## Ge2O3 (space group R-3, no. 148)
r2SCAN+rVV10 results
hole eff. mass (directional harmonic avg.): 0.680 m₀
highest zone-center phonon frequency of the computed cell: 719.0 cm⁻¹

## LiSiNO (space group Pmmn)
HSE06 results
conduction-band effective mass: 0.51 m₀

## La2LiCuSi2 (space group P-6m2, no. 187)
r2SCAN results
ρ_calc: 5.023 g cm⁻³
mean nearest-neighbor separation: 2.756 Å
a: 4.374 Å
unit-cell parameter c: 8.070 Å
mean Li-site bond distance (CN = 3): 2.525 Å

## Mn3HgTe4 (space group P1, no. 1)
HSE12s results
hole eff. mass (directional harmonic avg.): 0.433 m₀
largest single-site spin moment (m_max): 4.720 μ_B

## Cd2GeO4 (space group C2/m)
LDA results
E_f: -1.54 eV atom⁻¹

## In2AlGaSe6 (space group P1), at 6 GPa
HSE06 results
computed band gap Eg: 2.00 eV

## Ba4Pt (space group Pm-3m, no. 221)
HSE06 results
ν_VRH: 0.247
polycrystalline longitudinal sound velocity: 2.560 km s⁻¹
speed of sound (shear waves, polycrystal): 1.484 km s⁻¹
Debye temperature derived from elastic moduli: 130.9 K

## NbPt2Se4Te2 (space group C2/m, no. 12)
rev-vdW-DF2 results
remark: doubtful: it includes the strain energy of another functional's geometry
E_f: -0.30 eV atom⁻¹

## Cd4Zn2SeS3Te2 (space group C2, no. 5)
HSE06 results
average distance d_avg from S to the 4 nearest atoms: 2.491 Å
average distance d_avg from Se to the 4 nearest atoms: 2.583 Å

## Cd3HgTe4 (space group R3m, no. 160)
PBEsol results
lowest zone-center optical phonon frequency (negative if imaginary): 19.97 cm⁻¹
lattice thermal conductivity perpendicular to the c axis at 300 K: 2.487 W/mK

## Sc6AlGaSi4 (space group C2/m, no. 12), (001) plane strained biaxially by +1.6%
r2SCAN+SOC results
DOS within ~0.4 eV of EF: 0.521 states/eV per atom
energy relative to the unstrained structure: 7.241 meV atom⁻¹
average in-plane normal stress (+ tensile, − compressive): 3.715 GPa

## CaZnSi (space group Imma, no. 74), constrained to the CaAlSi lattice
PBEsol results
DOS within ~0.2 eV of EF: 0.366 states/eV per atom
intraband plasma frequency ωp (isotropic average): 5.372 eV
directionally averaged resistivity–mean free path product: 13.66 10⁻¹⁶ Ω m²

## CdZn2As2 (space group R-3m, no. 166)
HSE06 results
remark: doubtful: it includes the strain energy of another functional's geometry
E_f: -0.02 eV atom⁻¹

## Mn2InB2 (space group Cmmm, no. 65)
vdW-DF results
computed band gap Eg: 0.00 eV

## PdIrGeSi (space group Cmmm)
PBEsol results
remark: without LO-TO splitting
ω_max(Γ): 449 cm⁻¹

## FeCo2In4 (space group I4/mmm)
PBEsol results
remark: doubtful
elastic stiffness c13: 82.98 GPa
elastic stiffness c33: 174.2 GPa
elastic stiffness c44: 76.10 GPa
largest single-site spin moment (m_max): 1.638 μ_B
ν_VRH: 0.267
polycrystalline longitudinal sound velocity: 4.635 km s⁻¹

## InGa2Sb3 (space group Cmc2_1, no. 36)
PBEsol results
E_f: -0.08 eV atom⁻¹

## CsNaCdSe2 (space group I-4m2, no. 119)
r2SCANh results
computed band gap Eg: 2.34 eV

## NiBi2 (space group C2/m, no. 12), under uniaxial strain of +0.8% in the [001] direction
r2SCAN results
a: 13.00 Å
unit-cell parameter b: 4.050 Å
unit-cell parameter c: 5.606 Å
ρ_calc: 10.90 g cm⁻³
mean nearest-neighbor separation: 2.680 Å
minimum distance from Bi to its nearest neighbors: 2.712 Å

## ZrNb3C2N2 (space group P3m1, no. 156)
PBEsol results
intrinsic resistivity at 300 K: 58.1 uOhm cm

## HfSnPtS6 (space group P3m1, no. 156)
r2SCAN+rVV10 results
lowest zone-center optical phonon frequency (negative if imaginary): 22.14 cm⁻¹

## CuZnHgBS4 (space group I-4, no. 82)
PBEsol results
elastic stiffness c33: 112.3 GPa
elastic stiffness c44: 48.58 GPa
highest zone-center phonon frequency of the computed cell: 644.3 cm⁻¹
ν_VRH: 0.318
polycrystalline longitudinal sound velocity: 5.043 km s⁻¹
speed of sound (shear waves, polycrystal): 2.603 km s⁻¹

## hexagonal close-packed titanium, -2.4% strain along the [1-100] axis, no transverse cell relaxation
PBEsol results
mean nearest-neighbor separation: 2.823 Å
minimum distance from Ti to its nearest neighbors: 2.823 Å
distance from Ti to its farthest first-shell neighbor: 2.901 Å

## Sn2P2Te5 (space group P-3m1, no. 164)
rVV10 results
shear modulus (VRH average): 25.12 GPa
VRH Young's modulus: 62.80 GPa
elastic stiffness c11: 80.53 GPa
elastic stiffness c12: 23.50 GPa
elastic stiffness c13: 30.65 GPa
elastic stiffness c33: 51.87 GPa

## Be2CdZnTe4 (space group I-4, no. 82)
r2SCAN results
E_f: -0.49 eV atom⁻¹

## NbMnRuIr (space group F-43m, no. 216)
r2SCAN results
E_f: -0.48 eV atom⁻¹

## HfNb5Pd2 (space group Immm, no. 71), (100) plane strained biaxially by +2%
r2SCAN results
distance from Pd to its farthest first-shell neighbor: 3.189 Å
lattice strain Δd/d0 of the (100) planes: -3.060 %

## MnCo2Sn (space group Fm-3m), -1.5% biaxial strain in the (001) plane
r2SCAN results
V/N: 13.0 Å³/atom
experimental value: unstrained MnCo2Sn (Fm-3m): volume 13.57 Å³/atom (diffraction)

## SrAl2O4 (strontium aluminate) (space group Pnma, no. 62)
rigid-ion Morse (force field) results
remark: without LO-TO splitting
ω_max(Γ): 840 cm⁻¹

## Al5PBi2Sb2 (space group Imm2, no. 44)
r2SCAN results
hole eff. mass (directional harmonic avg.): 0.158 m₀

## GdTeSe2O (space group P4/nmm, no. 129), constrained to the LaTeSe2O lattice
r2SCAN results
DOS within ~0.2 eV of EF: 0.145 states/eV per atom
spin polarisation near the Fermi level: 0.03 %
largest single-site spin moment (m_max): 6.880 μ_B

## Pb3ZnSn2Te6 (space group Amm2, no. 38), constrained to the Pb3CdSn2Te6 lattice
PBEsol results
DOS within ~0.4 eV of EF: 0.172 states/eV per atom